Simulation summary

HSE06@PBE gives SnSi₂O₆ (C222) ((001) in-plane biaxial strain of -1.2%) a calculated smallest direct gap of 5.179 eV. DFT-r2SCAN gives ordered GaP₀.₂₅As₀.₇₅ (Amm2) a calculated smallest direct gap of 1.208 eV. In experiments on GaP0.25As0.75 (alloy, F-43m), the band gap is 1.72 eV (film, photoluminescence). DFT-HSE06 gives SrTiN₂O₈ (C2/c) ((100) in-plane biaxial strain of -2.4%) a calculated smallest direct gap of 3.815 eV. DFT-HSE06 predicts that BiO₂ (C2/c) (+3% biaxial strain parallel to (001), zero out-of-plane strain) has a calculated smallest direct gap of 2.079 eV. When unstrained BiO2 (C2/c) is measured, the optical gap is 2.0 eV (at an unstated temperature). GW (G0W0@r²SCAN) gives RbYIn₂Cl₆ (R3) a calculated smallest direct gap of 6.168 eV. B1WC predicts that ordered CdSe₀.₅Te₀.₅ (R3m) has a calculated smallest direct gap of 1.026 eV. DFT-HSE06 gives Hg₂SiSe₄ (I4̄2m) (same cell size and shape as Hg₂SiS₄) a calculated smallest direct gap of 1.873 eV, a polycrystalline shear modulus in the Voigt-Reuss-Hill approximation of 14.49 GPa, a Young's modulus E in the Hill approximation of 39.67 GPa, an elastic modulus C11 of 69.97 GPa, an elastic modulus C12 of 34.26 GPa and an elastic modulus C13 of 47.01 GPa. DFT-r2SCAN predicts that BaSrTi₂O₆ (P4/mmm) (+1.6% biaxial strain parallel to (001), zero out-of-plane strain) has a calculated smallest direct gap of 2.334 eV. Experimentally, BaSrTi2O6 (alloy, Pm-3m) has a smallest direct gap of 3.96 eV (film, optical transmittance).